Computed values

Mn3AuN (P-4m2) (+1.5% biaxial strain in the (110) plane) was studied in PBEsol, where its atomic volume equals 12 Å³ per atom.
CoNi3 (P4/nmm) was studied in HSE06 (remark: doubtful: the cell isn't fully relaxed), where its atomic volume equals 11 Å³ per atom.
Within PBEsol, SrCoCuGe2 (I-4m2) is found to have an atomic volume of 18 Å³ per atom.
Eu₂Zn₂GeSn (P6̄m2) was studied in PET-OMat-S (machine-learned potential), where its atomic volume equals 25 Å³ per atom.
CdHg₃Te₄ (I4̄2m) was studied in LDA, where its atomic volume equals 33 Å³ per atom.
Within SevenNet-l3i5 (machine-learned potential), Hf₃Co₂Ni₂Si₅ (Pmm2) (at 12 GPa) is found to have an atomic volume of 14 Å³ per atom.
Sc₄CAs₂ (I4/mmm) was studied in PET-OMat-S (machine-learned potential), where its atomic volume equals 19 Å³ per atom.
ZrTi₅C₄ (P3m1) was studied in GFN1-xTB (tight binding), where its atomic volume equals 13 Å³ per atom.
Within BLYP, Ni4Cu3In3 (P2/m) is found to have an atomic volume of 16 Å³ per atom.
Within PBEsol, In₄NSb₃ (Pmm2) is found to have an atomic volume of 29 Å³ per atom.
Fe₃Ge (Pm3̄n) was studied in r2SCAN, where its atomic volume equals 12 Å³ per atom. Measurements on Fe3Ge (P63/mmc) find a volume of 12.21 Å³/atom (diffraction).
Within r2SCAN50+SOC, Ba₃Sr₃Zn₂CdSn₃ (Imm2) is found to have an atomic volume of 35 Å³ per atom.
Within MACE-MPA-0 (machine-learned potential), PtSc₂SnO₆ (R3) is found to have an atomic volume of 13 Å³ per atom.
Within PBEsol, Mo₆MnFeAl₄C₄ (Cm) (+1.6% uniaxial strain along [010]) is found to have an atomic volume of 13 Å³ per atom.
Within rVV10, C12Cl8N4O2 (C2/m) is found to have an atomic volume of 16 Å³ per atom.
Within r2SCAN, TaNb₃AsP₃ (Cm) (at 10 GPa) is found to have an atomic volume of 16 Å³ per atom.
Within PET-OMAD-S (machine-learned potential), Ga₅P₂As₂Sb (R3m) is found to have an atomic volume of 23 Å³ per atom.
Within PBEsol, Be₃ZnSTe₃ (R3m) is found to have an atomic volume of 21 Å³ per atom.
uranium diantimonide (USb₂) (P4/nmm) was studied in r2SCAN, where its atomic volume equals 28 Å³ per atom. In the lab, it shows a volume of 26.59 Å³/atom (diffraction).
AuBSe₂ (I4̄2d) was studied in AM05, where its atomic volume equals 19 Å³ per atom.
Within SOGGA, Sn₅C₄O (R3̄m) is found to have an atomic volume of 14 Å³ per atom.
Pb₃Sn₂ZnS₆ (C2/m) was studied in PET-OMAD-S (machine-learned potential), where its atomic volume equals 23 Å³ per atom.
TiWCo₅NiAl₄ (Pmmm) was studied in MACE-MPA-0 (machine-learned potential), where its atomic volume equals 12 Å³ per atom.
V2Mn3Al (Cmmm) was studied in PET-OMat-S (machine-learned potential), where its atomic volume equals 12 Å³ per atom.
Within vdW-DF-cx, SrMgSi4 (P6/mmm) is found to have an atomic volume of 20 Å³ per atom.
CaAgBi₂ (P4/nmm) was studied in SOGGA, where its atomic volume equals 26 Å³ per atom.
Within PBEsol, Fe₂Ni₉Ge (P4/mmm) is found to have an atomic volume of 11 Å³ per atom.
Within r2SCAN, Mg4Hg2STe5 (P3m1) is found to have an atomic volume of 26 Å³ per atom.
Y4RuNi3 (I4/mmm) (+1.5% biaxial strain in the (001) plane) was studied in PBEsol, where its atomic volume equals 19 Å³ per atom.
Within PBEsol, NaNbO3 (P4mm) is found to have an atomic volume of 12 Å³ per atom. As measured, NaNbO3 (Pbcm) has a volume of 11.89 Å³/atom (diffraction).
Within HSE06, AgCuHgGeS₄ (I4̄) (-3% uniaxial strain along [100]) is found to have an atomic volume of 22 Å³ per atom.
Within PBEsol, CaMoN₂ (Pmmn) is found to have an atomic volume of 12 Å³ per atom.